Computed values

HISS+SOC gives MgCd2S2Te(11-20) surface (P3m1) (4.2 Å film) a theoretical electronic band gap of 3.60 eV. BEEF-vdW predicts that Gd2AgZn (P4/mmm) has a theoretical electronic band gap of 0.00 eV. PBEsol gives IrCo(10-11) surface (P-3m1) (4.4 Å film) a theoretical electronic band gap of 0.00 eV. HSE12s predicts that a (001) film of Y3Sc2 (about 8 Å thick ({11-21} on the underlying hexagonal axes)) has a theoretical electronic band gap of 0.00 eV. PBEsol predicts that GaSb (gallium(III) antimonide) (P4_2/mnm) (remark: doubtful: the gap is so narrow that the bands may be crossed or inverted) has a theoretical electronic band gap of 0.10 eV. When GaSb (F-43m) is measured, the band gap is 0.67 eV (298 K). r2SCAN gives ScPtAg (P4/nmm) a theoretical electronic band gap of 0.00 eV. HSE06 gives BeCd2SeTe2(010) surface (Imm2) (6.4 Å film) a theoretical electronic band gap of 1.70 eV. HSE06 predicts that Nb5IrRh4(101) surface (P4/mmm) (5.6 Å film) has a theoretical electronic band gap of 0.00 eV. HSE06 predicts that ZrNb3CN3 (P3m1) has a theoretical electronic band gap of 0.00 eV. r2SCAN predicts that ReFeP(010) surface (Pnma) (3.7 Å film) has a theoretical electronic band gap of 0.00 eV. HISS predicts that Cd4HgS4Te (Imm2) has a theoretical electronic band gap of 1.41 eV. HISS gives PtNi2Cu5(100) surface (I4/mmm) (9.0 Å film) a theoretical electronic band gap of 0.00 eV. HSE06 gives Ge6SiC (R3m) a theoretical electronic band gap of 0.00 eV. HSE06 gives FeRu2Sn3 (Imma) a theoretical electronic band gap of 0.00 eV. HSE03 gives TiFe2Si(110) surface (Fm-3m) (8.0 Å film) a theoretical electronic band gap of 0.00 eV. Measurements on TiFe2Si (full Heusler L2_1, Fm-3m) find a band gap of 0.4 eV (film, 300 K, optical absorption). ωB97X predicts that MoOCl4 (molybdenum(VI) tetrachloride oxide) (I4) has a theoretical electronic band gap of 6.81 eV.